Calculated properties

Formula  Space group  Case  measured  Functional  Remark  Result
AlB2-type ZrB₂  -  [0001]–[11̄00] shear strain: +1.5%  -  DFT (PBEsol)  -  lowest optical phonon frequency at Γ (imaginary shown as negative) 452.9 1/cm; EPC constant λ 0.114; electron mean free path λ (300 K) 50.29 nm
PbSi₃Ge₄  R3m, No. 160  biaxially strained by -2.25% in the (0001) plane, cell otherwise fixed  -  r2SCAN meta-GGA  -  avg. NN distance rNN 2.408 Å; shortest bond length from Si to its first coordination sphere 2.353 Å; first-shell Si bond distance (max.) 2.407 Å
CuInS2  R3m  -  CuInS2 (I-42d): volume = 21.22 Å³/atom (diffraction)  DFT (PBEsol)  -  mean atomic volume 20.8 Å³ per atom
Sc₂Ge  P6₃/mmc, No. 194  -  -  HSE12+SOC  -  N(E) within ~0.2 eV of EF 0.868 states/eV per atom
PdCo₅  P3̄m1, No. 164  -  -  DFT (PBEsol)  -  N(E) within ~0.2 eV of EF 1.092 states/eV per atom; spin polarisation near the Fermi level -70.50 %; max. atomic spin moment ms 1.773 μB
InVF₃  Pm3̄m, No. 221  biaxially strained by -3% in the (111) plane, cell otherwise fixed  -  DFT (PBEsol)  -  highest zone-center phonon frequency of the computed cell 511.4 1/cm; max. atomic spin moment ms 2.241 μB; strain energy per atom 14.20 meV per atom; ⟨σ∥⟩ (tension positive) -5.753 GPa
SrCsH₂F  P4/mmm, No. 123  (001)-plane biaxial strain: +2%  -  MN15  -  computed direct band gap 5.149 eV
InHCl₂  R3̄m, No. 166  -  -  PET-MAD-S 1.6 (machine-learned potential)  -  ΔHf -0.70 eV/atom
PbCdMgSiPAs₃  P1, No. 1  -  -  r2SCAN meta-GGA  -  ρ 5.049 g/cm³; avg. NN distance rNN 2.421 Å; length of lattice vector a 5.986 Å; lattice constant b 6.024 Å; unit cell dimension c 7.103 Å; mean separation ⟨d⟩ between magnesium and its 4 closest neighbors 2.624 Å
Sn₃Fe₆Si₂Ge  Immm, No. 71  -  -  r2SCAN meta-GGA  -  N(E) within ~0.4 eV of EF 0.641 states/eV per atom; isotropic shear modulus μ (Hill approximation) 32.10 GPa; VRH Young's modulus 91.20 GPa; highest zone-center phonon frequency of the computed cell 286.2 1/cm; alloy formation enthalpy from the Fm3̄m parent compounds Fe₂SnGe and Fe₂SnSi 4.784 meV per atom; Hill-averaged Poisson ratio 0.421
Cd₅Se₂Te₃  R3m, No. 160  -  CdSe0.4Te0.6 (alloy): band gap = 1.32 eV (minimum of gap versus composition)  PBEsol+D3(BJ)  doubtful: the gap is so narrow that the bands may be crossed or inverted  computed bandgap energy 0.12 eV
CdAuNiSr  R3m, No. 160  -  -  SevenNet-l3i5 (machine-learned potential)  without LO-TO splitting  ω_max(Γ) 165 1/cm
MoPt  Pmma  -2.4% biaxial strain in the (010) plane  -  r2SCAN+SOC  -  mean atomic volume 14.7 Å³ per atom
Ni₃S  Cmcm, No. 63  (001)-plane biaxial strain: +3%  -  DFT (PBEsol)  without LO-TO splitting  ω_max(Γ) 426 1/cm
Cs2MgPbTe4  I-42m  -  -  PET-OMAD-S (machine-learned potential)  without LO-TO splitting  ω_max(Γ) 234 1/cm
LiCaTeI  R3m  -  -  HSE06 hybrid DFT  -  computed direct band gap 3.818 eV
Al3BSb4  Pmm2  -  -  rMGGAC  -  computed direct band gap 0.968 eV
Rh₃La₂Ge  R3̄m, No. 166  -  -  r2SCAN meta-GGA  -  length of lattice vector a 5.729 Å; unit cell dimension c 12.01 Å; ρ 9.616 g/cm³; avg. NN distance rNN 2.709 Å
PdGeSe4  P2/m  -  -  rVV10  -  N(E) within ~0.2 eV of EF 0.322 states/eV per atom
Sr₂BaLi₃P₃  R32, No. 155  -  -  DFT (PBEsol)  -  isotropic aggregate VP 4.867 km s⁻¹; transverse wave speed cT in a polycrystalline solid 2.880 km s⁻¹; Debye temperature from elastic wave velocities 335.4 K
AuRbO₂  Cmcm, No. 63  -  -  r2SCAN+D3(BJ)-ATM  -  mean clamped-ion dielectric constant 3.422; directionally averaged long-wavelength refractive index 1.850
MgBeZn2Te4  R3m  -  -  DFT (PBEsol)  -  mean atomic volume 27.7 Å³ per atom
BiHgCsBr₃Cl₃  P1, No. 1  -  -  DFT (PBEsol)  doubtful: it relaxed to a cell whose proportions differ from the given one's by over 8%  bulk modulus B 9 GPa
GaPtZr  P6₃/mmc, No. 194  +0.75% strain applied along the [112̄0] axis  -  r2SCAN meta-GGA  -  computed bandgap energy 0.00 eV
InCo₂Ge₂  P3̄m1, No. 164  -  -  DFT (PBEsol)  -  elastic tensor component C33 355.5 GPa; elastic tensor component C44 48.01 GPa; ħω_p (directional average) 3.563 eV; free-carrier plasma energy in the ab plane 4.019 eV; c-axis unscreened plasma energy 2.406 eV; orientation-averaged ρλ product 18.54 10⁻¹⁶ Ω m²
NbLiS₃  R3c, No. 161  -  -  r2SCAN0  -  computed direct band gap 2.524 eV
SrCuGe  I41md  -  -  PET-MAD-S 1.6 (machine-learned potential)  -  lowest optical phonon frequency at Γ (imaginary shown as negative) 88.05 1/cm
ZnGaAlS2O2  C2  +2% biaxial strain in the (001) plane, other dimensions held  -  MACE-MPA-0 (machine-learned potential)  without LO-TO splitting  ω_max(Γ) 649 1/cm
Ba6Se3Te2S  C2/m  -  -  DFT (PBEsol)  -  mean clamped-ion dielectric constant 5.728; directionally averaged long-wavelength refractive index 2.393
Al₂PtRh  Pmmm, No. 47  -  -  HSE06 hybrid DFT  -  N(E) within ~0.2 eV of EF 0.236 states/eV per atom; Fermi-surface average of vF 8.457 10⁵ m/s
OsOCl₂  Immm, No. 71  -  -  r2SCAN+D3(BJ)  -  lowest optical phonon frequency at Γ (imaginary shown as negative) 143.9 1/cm
Al₄PtIr₂  R3̄m, No. 166  -  -  PET-OMAD-S (machine-learned potential)  -  isotropic shear modulus μ (Hill approximation) 83.94 GPa; VRH Young's modulus 217.7 GPa; elastic tensor component C11 309.8 GPa; elastic tensor component C12 124.9 GPa; elastic tensor component C13 116.2 GPa; elastic tensor component C33 274.1 GPa